Computed values

| Formula | Space group | System | Method | Result | experiment |
|---|---|---|---|---|---|
| Ti3S2Te4 | No. 156 | - | HISS | density of states within about 0.2 eV of the Fermi level 0.180 states/eV per atom | - |
| 3C-GaP | - | - | DFT-PBEsol | volume 20 Å³/atom | volume 20.24 Å³/atom (diffraction) |
| PdIrGeSi | Cmmm | - | DFT-HSE06 | volume 15 Å³/atom | - |
| CsRb2Ir3S6 | Cm | +2% biaxial strain in the (001) plane | DFT-HSE06 | lattice constant a 6.557 Å; lattice constant b 11.36 Å; lattice constant c 7.444 Å; density 6.724 g/cm³; mean distance to the nearest neighbour 2.629 Å; shortest distance from Ir to its first shell of neighbours 2.410 Å | - |